A neutral B vacancy defect in calcite-type indium borate in R-3c (40-atom host supercell, chemical potentials taken from the elemental phases) was studied in PBE, where its E_form equals 10.5 eV.

When PdTe2 (P-3m1) is measured, the formation enthalpy is -75.75 kJ/mol, or -0.2617 eV/atom (298.15 K, solution calorimetry). Within r2SCAN, palladium ditelluride in Pa-3 is found to have a formation energy of -0.3 eV/atom.

When YN (Fm-3m) is measured, the volume is 14.50 Å³/atom (diffraction). rocksalt yttrium nitride in Fm-3m was studied in PET-OMat-S (machine-learned potential), where its average volume per atom equals 15 Å^3/atom.

Neutral antisite Cu on the Al sublattice in AgCu₂Al in P3m1 (36-atom supercell) was studied in PBE, where its mean outward relaxation of the nearest neighbours around the defect equals -0.021 Å and its maximum change in position of a host atom equals 0.049 Å.

A sheet of 1T-TiTe2 in P-3m1 (1 layer) was studied in r2SCAN+D3(BJ)-ATM+SOC, where its average DOS within approximately ±0.2 eV of the Fermi level equals 0.441 states/eV per atom.

Substitutional N on the O site (6-fold site) in Sr₂HfRuO₆ in I4/m (x_N = 16.7%) was studied in PBEsol (remark: doubtful), where its average DOS within approximately ±0.4 eV of the Fermi level equals 0.363 states/eV per atom.

Within SCAN, ScTaMo₄ in F-43m is found to have an average DOS within approximately ±0.4 eV of the Fermi level of 0.525 states/eV per atom.

Within PET-MAD-S 1.6 (machine-learned potential), the (001) surface of galena (PbS) in Fm-3m (11.8 Å film) is found to have a specific surface energy of 0.2 J/m^2.

Within PBE0, YSc2In2N5 in Immm is found to have a calculated maximum bandgap in the neighbourhood of the Fermi energy of 2.677 eV and a calculated energy of the lowest unoccupied state relative to the highest occupied state of 2.677 eV.

Experimentally, TaC (Fm-3m) has a work function of 4.38 eV. Within PBEsol, WC-type tantalum carbide(11-20) surface in P-6m2 (7.6 Å slab) is found to have a work function Φ of 3.8 eV.

A neutral B vacancy defect in molybdenum tetraboride in Immm (25-atom supercell) was studied in LDA (remark: doubtful: the average over energy may be far from the value at the Fermi level itself, and can even change the other way), where its average DOS within approximately ±0.4 eV of the Fermi level equals 0.234 states/eV per atom.

Within PBE, CoFe(100) surface in Cmmm (4.2 Å slab) is found to have a work function Φ of 3.5 eV.

Within r2SCAN, P substituting for C in Si3C in P-4m2 (1 in 8) is found to have an average DOS within approximately ±0.4 eV of the Fermi level of 0.087 states/eV per atom.

Within r2SCAN+rVV10, a neutral W vacancy defect in NbW₂SnS₈ in P-6m2 (36-atom supercell) is found to have an average DOS within approximately ±0.4 eV of the Fermi level of 0.252 states/eV per atom.

Within PBE, substitutional Si on the Al site in InAlSb₂ in R3m (x_Si = 25%) is found to have a calculated energy of the lowest unoccupied state relative to the highest occupied state of 0.000 eV.

Within PBEsol+D3, Ge₃Si₃N₈ in Pm is found to have a formation energy of -0.8 eV/atom.